Calculated properties

compound & symmetry & theory & remark & result & observed \\
\hline
KNbO3 & P4mm & HSE06 hybrid DFT & - & calculated min. direct gap 3.83 eV; calculated band gap including spin-orbit coupling 2.90 eV & - \\
I6RbTa & F-43m & HSE06 hybrid DFT & - & calculated min. direct gap 1.59 eV; calculated band gap including spin-orbit coupling 1.36 eV; calculated Eg^dir (with SOC) 1.36 eV & - \\
Br8Ce2Pu & C2/m & HSE06 hybrid DFT & - & calculated min. direct gap 0.24 eV & - \\
C7H10AgClN2O4 & P-1 & HSE06 hybrid DFT & - & calculated min. direct gap 4.13 eV; calculated band gap including spin-orbit coupling 4.03 eV & - \\
CdLu2S4 & Fd-3m & HSE06 hybrid DFT & - & calculated min. direct gap 2.14 eV; calculated band gap including spin-orbit coupling 2.10 eV & band gap 2.5 eV (powder, 300 K, optical) \\
TlPb2LaSe4 & P2/m & r2SCAN+rVV10 & - & calculated min. direct gap 1.00 eV; calculated band gap including spin-orbit coupling 0.46 eV & - \\
HgKTeTl & F-43m & HSE06 hybrid DFT & - & calculated min. direct gap 1.64 eV; calculated band gap including spin-orbit coupling 1.06 eV; calculated Eg^dir (with SOC) 1.06 eV & - \\
KO6ScSe2 & Pnma & HSE06 hybrid DFT & - & calculated min. direct gap 5.45 eV; calculated band gap including spin-orbit coupling 5.37 eV & optical gap 5.4 eV (298 K, UV-vis diffuse reflectance) \\
K4CoO4 & P42/nmc & HSE06 hybrid DFT & - & calculated min. direct gap 3.37 eV & - \\
BaCuF7Fe & C2 & HSE06 hybrid DFT & - & calculated min. direct gap 4.25 eV & - \\
Br4CsLiRb2 & Cmcm & r2SCAN+rVV10 & - & calculated min. direct gap 4.75 eV & - \\
rock-salt germanium monoselenide & Fm-3m & GW (G0W0@HSE06) & - & calculated min. direct gap 0.16 eV; Z factor at the valence band edge 0.76; quasiparticle renormalization factor Z at the CBM 0.77 & GeSe (orthorhombic layered, Pnma): smallest direct gap 1.21 eV (300 K, photoreflectance) \\
GeNa2O4Sn & Pmn21 & HSE06 hybrid DFT & - & calculated min. direct gap 3.90 eV; calculated band gap including spin-orbit coupling 3.80 eV; calculated Eg^dir (with SOC) 3.87 eV & - \\
F6NiRb2Sn & Fm-3m & HSE06 hybrid DFT & - & calculated min. direct gap 4.63 eV; calculated band gap including spin-orbit coupling 4.43 eV & - \\
cubic potassium bromoplatinate & Fm-3m & r2SCAN+rVV10 & - & calculated min. direct gap 1.24 eV; calculated band gap including spin-orbit coupling 1.17 eV & - \\
Cs3CeDy3Se8 & R-3m & HSE06 hybrid DFT & 4f levels left out & calculated min. direct gap 1.99 eV & - \\
AuMgO6Se2 & C2/m & r2SCAN meta-GGA & - & calculated min. direct gap 1.05 eV; calculated band gap including spin-orbit coupling 0.96 eV & - \\
NpRb3S6Sr2 & C2/m & HSE06 hybrid DFT & - & calculated min. direct gap 2.02 eV & - \\
LiNi(SO4)F & P-1 & HSE06 hybrid DFT & - & calculated min. direct gap 5.87 eV & - \\
BrCs4HSe & I4mm & r2SCAN+rVV10 & - & calculated min. direct gap 2.47 eV & - \\
LaNaO8Tc2 & I-4 & HSE06 hybrid DFT & - & calculated min. direct gap 1.71 eV & - \\
C8H14N4O6P2 & P-1 & HSE06 hybrid DFT & - & calculated min. direct gap 4.05 eV; calculated band gap including spin-orbit coupling 4.05 eV & - \\
F6RbTc & R-3m & HSE06 hybrid DFT & - & calculated min. direct gap 2.00 eV & - \\
BiNiO6Pa & P312 & r2SCAN+U & - & calculated min. direct gap 1.92 eV; calculated band gap including spin-orbit coupling 1.80 eV & - \\